At the HISS level, AuIn2 (Fm-3m) (+1.5% uniaxial strain along [111], other dimensions held) shows a computed energy band gap of 0.0 eV. Measurements on unstrained AuIn2 (Fm-3m) find a band gap of 0 eV (a metal, no gap).
According to HSE03, Sr2PtAuAl12 (I4/mmm) has a computed energy band gap of 0.0 eV.
At the HSE level, PSeSN3Cl2 (P-1) (on the lattice of VSeSN3Cl2) shows a computed energy band gap of 1.0 eV.
At the PBEsol+SOC level, hexagonal CsEuTe2 (P6_3/mmc) (uniaxially strained by +1.2% along [0001]) shows a computed energy band gap of 0.0 eV.
According to r2SCANh, triclinic rubrene (C42H28) has a computed energy band gap of 1.9 eV. In experiments on C42H28 (P-1), the band gap is 2.9 eV (lower end of the quoted range of measured gaps).
At the mBEEF level, rhombohedral MgPb2Sn2Te5 (R3m) shows a computed energy band gap of 0.4 eV.
According to B3LYP, hexagonal B2Cl3I3 (P-6) has a computed energy band gap of 4.1 eV.
According to r2SCAN+D3(BJ), tetragonal RuAu2O5 (I4mm) has a computed energy band gap of 0.0 eV.
According to HSE, YIn3C3 (P63/mmc) has a computed energy band gap of 1.1 eV.
At the PBEsol+SOC level, tetragonal TiFeNi2 (I4/mmm) shows a computed energy band gap of 0.0 eV.
According to HSE, tetragonal ZrPt2Cu (I4/mmm) has a computed energy band gap of 0.0 eV.
According to PBEsol+D3(BJ), C6H2F4O2 (P21/c) has a computed energy band gap of 2.8 eV.